First-principles data

* tetragonal Al2MgSe4 [I-42m], +3% biaxial strain in the (001) plane: PET-OMAD-S (machine-learned potential) V/N 25.4 Å^3/atom
* tetragonal Al2CS [I-42d]: PET-OMat-S+D3(BJ) (machine-learned potential) lowest optical phonon frequency at Γ (imaginary shown as negative) 183.7 cm-1
* GeZrSnO6 [Cm]: PBEsol S-wave velocity of the polycrystalline material 3.135 km s⁻¹, elastic Debye temperature θD 454.8 K
* tetragonal ordered ZnS0.25Se0.75 [P-4m2]: WC theoretical Eg^dir 1.257 eV
* tetragonal CuLa4Mg [P4/mmm]: PBEsol arithmetic mean of the Voigt and Reuss shear moduli 15.52 GPa, Hill-averaged Young's modulus 39.74 GPa, elastic modulus C11 55.34 GPa, elastic modulus C12 22.87 GPa, elastic modulus C13 25.49 GPa, elastic modulus C33 29.04 GPa
* monoclinic Ag5Ba2BiS4Se2 [C2/m]: r²SCAN ΔHf -0.88 eV per atom
* FeNi2S4 [C2/m]: r²SCAN (remark: doubtful) calculated density 4.636 g cm⁻³, ⟨dNN⟩ 2.311 Å, a 12.21 Å, length of lattice vector b 3.415 Å, unit-cell parameter c 5.890 Å, β (conventional cell) 118.5 ° [experiment: FeNi2S4 (violarite, spinel type, Fd-3m): density 4.725 g/cm³ (298 K, X-ray diffraction)]
* orthorhombic hafnium oxide [Pca21], -1% uniaxial strain along [010]: LDA theoretical Eg^dir 4.489 eV [experiment: unstrained HfO2 (phase not stated): smallest direct gap 5.9 eV]
* TiSn2Se6 [C2/m], -3% biaxial strain in the (001) plane: optB88-vdW V/N 24.7 Å^3/atom
* orthorhombic BaGaSi [Pmmm]: optB88-vdW ΔHf -0.50 eV per atom
* trigonal C2NbTa2W [P3m1]: PBEsol elastic modulus C33 509.6 GPa, elastic modulus C44 131.8 GPa, direction-averaged ωp 4.612 eV, bare in-plane plasma frequency ωp,ab 4.484 eV, ħω_p,c 4.858 eV, directionally averaged resistivity–mean free path product 13.94 10⁻¹⁶ Ω m²
* tetragonal selenium dioxide [P42/mbc], -2% biaxial strain in the (001) plane: HSE06+D3(BJ) lowest optical phonon frequency at Γ (imaginary shown as negative) 44.91 cm-1
* monoclinic Cl2INNi3 [Pm]: TASK theoretical Eg 0.00 eV
* SrCaO2 [P4/mmm], on the lattice of CaCdO2: r²SCAN lowest optical phonon frequency at Γ (imaginary shown as negative) 139.8 cm-1
* orthorhombic ordered Mg0.8Zn0.2O [Immm], -3% biaxial strain in the (010) plane: PBEsol (remark: without LO-TO splitting) highest phonon wavenumber at q = 0 (without LO–TO splitting) 664 cm-1
* hexagonal Mg3Pd2Sr [P6/mmm]: PET-OMat-S (machine-learned potential) ΔHf -0.52 eV per atom
* rhombohedral CoNa2O2 [R-3m]: r2SCAN+rVV10 near-Fermi-level density of states (DOS, window half-width ≈ 0.2 eV) 0.606 states/eV per atom, spin polarization near EF -85.31 %, highest spin magnetic moment among all atomic sites 2.883 μ_B
* rhombohedral PtSrZn2 [R-3m]: r2SCAN+SOC (remark: doubtful: it includes the strain energy of another functional's geometry) ΔHf -0.59 eV per atom
* ilmenite-type sodium niobate [R-3]: PET-MAD-S 1.6 (machine-learned potential) V/N 12.8 Å^3/atom [experiment: volume 12.83 Å³/atom (diffraction)]
* tetragonal GeSi3TaW [P4mm]: WC near-Fermi-level density of states (DOS, window half-width ≈ 0.2 eV) 0.231 states/eV per atom
* hexagonal Al2CTi6 [P-62m]: PBEsol room-temperature resistivity 52.7 μΩ cm
* monoclinic ordered IrPTe0.5S0.5 [P21]: HSE06 calculated density 10.03 g cm⁻³, ⟨dNN⟩ 2.323 Å, a 5.850 Å, length of lattice vector b 5.857 Å, unit-cell parameter c 5.857 Å, β (conventional cell) 91.51 °
* monoclinic Nb2Pt3Ru6Ta [C2/m]: PBEsol longitudinal wave velocity of the polycrystalline aggregate 6.020 km s⁻¹, S-wave velocity of the polycrystalline material 3.439 km s⁻¹, elastic Debye temperature θD 466.2 K
* monoclinic InK2O4Sc [P2/m]: MVS (remark: doubtful) directional harmonic mean hole mass ⟨1/mh*⟩⁻¹ 1.364 mₑ
* rhombohedral As2In7P2Sb3 [R3m], +2.4% uniaxial strain along [0001]: HSE06 strain energy per atom 4.800 meV/atom, uniaxial stress (tension positive) 2.010 GPa
* triclinic ordered InI0.5Br0.5 [P-1]: LDA (remark: without LO-TO splitting) highest phonon wavenumber at q = 0 (without LO–TO splitting) 204 cm-1
* rhombohedral InO3Sb [R3m], at 6 GPa: AM05 theoretical Eg^dir 3.666 eV
* orthorhombic ordered Cd0.5Hg0.5S0.5Te0.5 [Pmm2]: r2SCAN0 V/N 29.8 Å^3/atom
* WPt2In [P4/mmm]: PBEsol (remark: doubtful) Fermi velocity averaged over the Fermi surface 4.140 10⁵ m/s
* rhombohedral N2ScTi [R-3m]: PBEsol+DMFT theoretical Eg 0.00 eV
* orthorhombic KNa2P [Pmmn]: rMS-RPBEl ΔHf -0.28 eV per atom
* rhombohedral CdPbS2 [R3m], on the lattice of CdHgS2: HSE06 lowest optical phonon frequency at Γ (imaginary shown as negative) -50.30 cm-1